When FeCo2 [R3m] (+1.5% biaxial strain in the (10-10) plane) is calculated with PBEsol (remark: doubtful), the spin polarization near the Fermi level is -38.24 % and the E(ε) − E(0) is 5.212 meV atom⁻¹.

When WTaRh3Al7 [P312] is calculated with PET-OMAD-S (machine-learned potential), the mean atomic volume is 14.8 Å3/atom.

When vacancy-ordered double perovskite Cs2SnI6 is calculated with PBE (remark: doubtful: the gap is so narrow that the bands may be inverted), the harmonic average of the effective mass of holes over crystal directions is 1.002 m0.

When MgCd2Te3 [P3m1] is calculated with PBEsol+D3, the theoretical energy band gap is 1.05 eV.

When hcp Y [P63/mmc] (pressure: 1.5 GPa) is calculated with PBEsol, the unit-cell parameter a is 3.550 Å, the c-axis lattice parameter is 5.537 Å, the ρ_calc is 4.886 g/cm³, the ⟨d_NN⟩ is 3.445 Å, the shortest Y nearest-neighbour distance is 3.445 Å and the longest Y–X distance (X = first-shell neighbor) is 3.550 Å. Experiment gives Y (hexagonal, P63/mmc) at ambient pressure a = 3.65 Å. Experiment gives Y (α, P63/mmc) at ambient pressure a density of 4.5 g/cm³ (300 K).

We ran r2SCAN on monoclinic NaOH [P21/m] (+1.5% uniaxial strain parallel to [010]) and found that its mean atomic volume is 10.4 Å3/atom. Experiment gives unstrained NaOH (P21/m) a volume of 10.98 Å³/atom (diffraction).

When CsTlBr3 [Pm-3m] (-1.5% uniaxial strain along [110]) is calculated with PET-OMAD-S (machine-learned potential), the E(ε) − E(0) is 0.430 meV atom⁻¹ and the uniaxial tensile stress (negative in compression) is -0.258 GPa.

When GaInAs2 [F-43m] is calculated with PBEsol, the ρ_calc is 5.448 g/cm³, the ⟨d_NN⟩ is 2.512 Å, the unit-cell parameter a is 11.77 Å and the avg. NN distance at the In site (4 neighbors) is 2.600 Å.

When BaMgBi2Sb2 [Cm] is calculated with PET-OMAD-S (machine-learned potential), the bulk modulus B is 34 GPa.

We ran MACE-MPA-0 (machine-learned potential) on NbV2Si6 [C222] (pressure: 4 GPa) and found that its mean atomic volume is 13.1 Å3/atom.

When SnGeSi2O8 [Amm2] is calculated with SevenNet-0 (machine-learned potential), the mean atomic volume is 9.6 Å3/atom.

When SnSiO4 [Pmma] (pressure: 1.5 GPa) is calculated with PET-MAD-S 1.6 (machine-learned potential), the mean atomic volume is 21.7 Å3/atom.

When Fe4Co3Pt [P4/mmm] is calculated with RPBE, the density of states N(E) averaged over approximately E_F ± 0.2 eV is 0.848 states/eV per atom, the spin polarization near the Fermi level is -64.85 % and the maximum spin magnetic moment on a single atom is 2.837 μ_B.

When 1T-NbTe2 [P-3m1] (+3.38% shear, axes [1-100] and [0001]) is calculated with PBE+D3(BJ), the theoretical energy band gap is 0.00 eV. In the lab, unstrained NbTe2 (C2/m) shows a band gap of 0 eV (a metal, no gap).

When W2V2Ge3Si5 [Pm] is calculated with PET-MAD-S 1.6 (machine-learned potential) (remark: without LO-TO splitting), the ω_max(Γ) is 405 cm-1.

We ran rigid-ion Morse (force field) on rutile SnO2 ((001) plane strained biaxially by +1%) (remark: without LO-TO splitting) and found that its ω_max(Γ) is 835 cm-1. Experiment gives unstrained SnO2 (rutile, P42/mnm) a highest zone-centre phonon of 777 cm⁻¹ (single crystal, B2g mode).

When InGa2AlSe6 [R3] (-1% uniaxial strain along [0001]) is calculated with optB88-vdW, the mean atomic volume is 23.5 Å3/atom.

When cubic CaVO3 [Pm-3m] is calculated with LDA, the net spin moment is 0.00 μB/atom.

When fcc Al is calculated with revPBE, the mean atomic volume is 16.7 Å3/atom. Experimentally, it has a volume of 16.60 Å³/atom (diffraction).

We ran PW91 on NaCa2Ta3O10 [P4/mmm] and found that its theoretical energy band gap is 2.24 eV.

When Na3SI [R3m] is calculated with PET-OMat-S (machine-learned potential), the heat of formation is -1.16 eV per atom.

When Li3AsO4 [I4/mmm] is calculated with SevenNet-0 (machine-learned potential), the heat of formation is -1.72 eV per atom. Experimentally, Li3AsO4 (orthorhombic, Pmn21) has a formation enthalpy of -1623.4 kJ/mol (298 K).

We ran SevenNet-l3i5 (machine-learned potential) on Ga-I ((100) plane strained biaxially by +3.6%) and found that its mean atomic volume is 20.7 Å3/atom. When unstrained Ga (Cmce) is measured, the volume is 19.47 Å³/atom (diffraction).

When h-BN ((0001) plane strained biaxially by +1%) is calculated with LDA, the average electron effective mass is 0.50 m0.

We ran PBE on VC [Fm-3m] (in the unit cell of TiC) and found that its density of states N(E) averaged over approximately E_F ± 0.2 eV is 0.691 states/eV per atom and its ⟨v_F⟩ is 3.985 10⁵ m/s.

When GeSi5N8 [Pm] ((001) plane strained biaxially by +2.25%) is calculated with MACE-MPA-0+D3(BJ) (machine-learned potential), the mean atomic volume is 11.0 Å3/atom.

When Si4Sb3Br3 [P21/m] is calculated with HSE06, the theoretical energy band gap is 0.00 eV.

We ran PBEsol on rutile (TiO2) (+1.5% uniaxial strain parallel to [110]) and found that its unit-cell parameter a is 4.633 Å, its c-axis lattice parameter is 2.928 Å, its ρ_calc is 4.222 g/cm³, its ⟨d_NN⟩ is 1.944 Å, its shortest Ti nearest-neighbour distance is 1.938 Å and its longest Ti–X distance (X = first-shell neighbor) is 2.010 Å. Measurements on unstrained TiO2 (rutile, P42/mnm) find a = 4.593, c = 2.961 Å and a density of 4.25 g/cm³.

When TaNb2CN2 [P-6m2] is calculated with PBEsol, the bulk modulus B is 326 GPa.

When HfTi2VO8 [Cmmm] is calculated with SCAN, the net spin moment is 0.08 μB/atom.

When CV2 [P-3m1] is calculated with PBEsol (remark: without LO-TO splitting), the ω_max(Γ) is 703 cm-1.

When Mn2PBr [R3m] (pressure: 1.5 GPa) is calculated with rev-vdW-DF2, the net spin moment is 0.48 μB/atom.